{"formula": "CGePbSe", "sg": "No. 156", "xc": "RPBE", "calculated band gap Eg [eV]": 0.00}
{"formula": "BGaP2", "sg": "No. 187", "xc": "DFT-LDA", "calculated band gap Eg [eV]": 0.50}
{"formula": "anatase O2Ti", "xc": "PBEsol0", "calculated band gap Eg [eV]": 4.21, "measured": "band gap = 3.2 eV (anatase, bulk value)"}
{"formula": "MgO2Sn", "sg": "No. 129", "xc": "r2SCAN+D3(BJ)", "calculated band gap Eg [eV]": 1.74}
{"formula": "BiSbTe3", "case": "freestanding sheet, +1.6% biaxial strain in its plane", "xc": "PBEsol+D3(BJ)", "calculated band gap Eg [eV]": 0.69}
{"formula": "Ba2O6RuTi", "sg": "No. 123", "case": "-1.5% biaxial strain in the (001) plane, other dimensions held", "xc": "DFT (PBEsol)", "calculated band gap Eg [eV]": 0.00}
{"formula": "tetragonal O3PbTi", "xc": "GW (G0W0 from PBE)", "calculated band gap Eg [eV]": 3.49}
{"formula": "FeMnPb4", "sg": "No. 97", "xc": "DFT (r2SCAN)", "calculated band gap Eg [eV]": 0.00}
{"formula": "hexagonal BN", "case": "+0.5% biaxial strain in the (0001) plane", "xc": "HSE06@PBE", "calculated band gap Eg [eV]": 4.78, "measured": "unstrained BN (hexagonal, P63/mmc): band gap = 6.4 eV (approximate)"}
{"formula": "Li2O", "sg": "No. 224", "xc": "DFT (r2SCAN)", "calculated band gap Eg [eV]": 3.30, "measured": "Li2O (Fm-3m): optical gap = 6.6 eV (optical absorption)"}
{"formula": "HfNbO8Zr2", "sg": "No. 166", "case": "at 7.5 GPa", "xc": "r2SCAN+rVV10", "calculated band gap Eg [eV]": 0.00}
{"formula": "CsF6Mg2Rb", "sg": "No. 123", "xc": "PBE0@PBE", "calculated band gap Eg [eV]": 10.03}
{"formula": "BaO6SrTi2", "sg": "No. 8", "case": "+2% biaxial strain in the (001) plane, other dimensions held", "xc": "DFT (PBEsol)", "calculated band gap Eg [eV]": 2.22, "measured": "Ba0.5Sr0.5TiO3 (alloy, Pm-3m): optical gap = 3.05 eV (film, spin-coated at 5500 rpm on Si(100), annealed 850 C, reflectance Tauc plot)"}
{"formula": "Co3Hf4Ni", "sg": "No. 229", "xc": "DFT (PBE)", "calculated band gap Eg [eV]": 0.00}
{"formula": "AsMg3P", "sg": "No. 25", "case": "+3% biaxial strain in the (010) plane", "xc": "DFT (PBEsol)", "calculated band gap Eg [eV]": 1.11}
{"formula": "CdTe2Zn", "sg": "No. 115", "xc": "PBEsol+SOC", "calculated band gap Eg [eV]": 0.55}